Computed values

Q: What does LDA give for ScAlCO (#166)?
A: The calculated minimum direct band gap is 1.231 eV.

Task: estimate the PBEsol+D3(BJ) result for InAlAsSb (P-4m2).
Answer: min. optical phonon freq. at Γ (imag. as negative) 39.02 cm-1

Q: What does PET-OMat-S (machine-learned potential) give for Cu2Co3Ni3 (#115) (remark: without LO-TO splitting)?
A: The highest optical phonon frequency at Γ is 270 cm-1.

Task: estimate the PBE result for NiAs-type SnCu.
Answer: ΔE_f 0.0 eV/atom

Q: What does PET-MAD-S 1.6 (machine-learned potential) give for SiGe2C (P3m1) (remark: doubtful: it includes the strain energy of another functional's geometry)?
A: The ΔE_f is 0.8 eV/atom.

Task: estimate the WC result for MgPbS2 (R3m).
Answer: orientationally averaged effective hole mass (harmonic average) 0.742 m_0

Task: estimate the PBEsol result for a nanosheet of SnGeIn4Te8.
Answer: workfunction 5.1 eV

Task: estimate the PBEsol result for Ti3VSi4 (#47) (uniaxial strain ∥ [100]: -2.4%).
Answer: lattice constant a 3.417 angstrom, b-axis length 4.210 angstrom, c-axis length 7.599 angstrom, ρ 4.662 g/cm^3, mean NN distance 2.542 angstrom and shortest Si–X distance (X in the first shell) 2.522 angstrom

Q: What does r²SCAN give for V2InSbO6 (#1)?
A: The calculated E_g sampled on the k-grid (possibly larger than the full-zone gap, set to 0 when less than 0.1 eV) is 0.00 eV.

Q: What does vdW-DF-C09 give for Ga2AlSbAs2 (#156)?
A: The V/N is 26 Å³ per atom.

Task: estimate the SevenNet-l3i5 (machine-learned potential) result for BaCaRu2O6 (P4/mmm).
Answer: isotropic shear modulus μ (Hill approximation) 53.08 GPa, VRH-averaged elastic modulus E 143.0 GPa, second-order elastic constant C11 251.9 GPa, second-order elastic constant C12 132.2 GPa, second-order elastic constant C13 119.2 GPa and second-order elastic constant C33 182.3 GPa

Task: estimate the PET-OMat-S (machine-learned potential) result for tetragonal WSi2 (#139).
Answer: min. optical phonon freq. at Γ (imag. as negative) 254.6 cm-1

Q: What does PBEsol give for MgCo3Ni3Sn6 (#35) (under biaxial strain of +1.6% in the (001) plane, other dimensions fixed)?
A: The mean NN distance is 2.650 angstrom, the shortest Ni–X distance (X in the first shell) is 2.609 angstrom and the longest Ni bond length in the first coordination shell is 2.772 angstrom.

Q: What does r²SCAN give for CsCl-type CsAu (Pm-3m) (at 2 GPa)?
A: The lattice constant a is 4.129 angstrom, the ρ is 7.780 g/cm^3, the mean NN distance is 3.576 angstrom, the shortest Au–X distance (X in the first shell) is 3.576 angstrom, the longest Au bond length in the first coordination shell is 3.576 angstrom and the volumetric strain is -10.26 %.
In experiments on CsAu (CsCl type, Pm-3m) at ambient pressure, the density is 7.065 g/cm³. In experiments on CsAu (Pm-3m) at ambient pressure, a = 4.258 Å (single crystal, single-crystal structure refinement).

Q: What does HSE06@PBE give for ZnHgI4 (#115) (uniaxial strain ∥ [100]: -1.6%)?
A: The calculated minimum direct band gap is 2.473 eV.

Q: What does PET-OMAD-S (machine-learned potential) give for PbNbO3 (#221)?
A: The isotropic shear modulus μ (Hill approximation) is 57.15 GPa, the VRH-averaged elastic modulus E is 154.8 GPa, the second-order elastic constant C11 is 334.3 GPa, the second-order elastic constant C12 is 98.07 GPa, the second-order elastic constant C44 is 33.49 GPa and the Voigt-Reuss-Hill Poisson ratio ν_VRH is 0.354.